First-principles data

β-brass (CuZn), (111)-plane biaxial strain: -1% by DFT-PBEsol (remark: without LO-TO splitting) -> highest phonon wavenumber at q = 0 (without LO–TO splitting) 222 cm^-1
rock-salt ZnS (Fm-3m) by DFT-PBEsol (remark: without LO-TO splitting) -> highest phonon wavenumber at q = 0 (without LO–TO splitting) 106 cm^-1 [experiment: ZnS (F-43m): highest zone-centre phonon 277.5 cm⁻¹ (16 K, Raman scattering)]
SrI2 (Fm-3m) by DFT-PBEsol (remark: without LO-TO splitting) -> highest phonon wavenumber at q = 0 (without LO–TO splitting) 89 cm^-1
TaHfC2 (R-3m) by PET-OMAD-S (machine-learned potential) (remark: without LO-TO splitting) -> highest phonon wavenumber at q = 0 (without LO–TO splitting) 698 cm^-1